First-principles data

B20-type manganese monogermanide
functional: AM05
D(E) averaged from about 0.2 eV below to about 0.2 eV above E_F: 0.668 states/eV per atom
spin polarization near E_F: 7.67 %
maximum spin magnetic moment on a single atom: 2.001 μB
experiment: ordered moment 1.81 μB (for Mn, in a model of a helix of constant moment, at 1.8 K, by neutron diffraction, on a powder)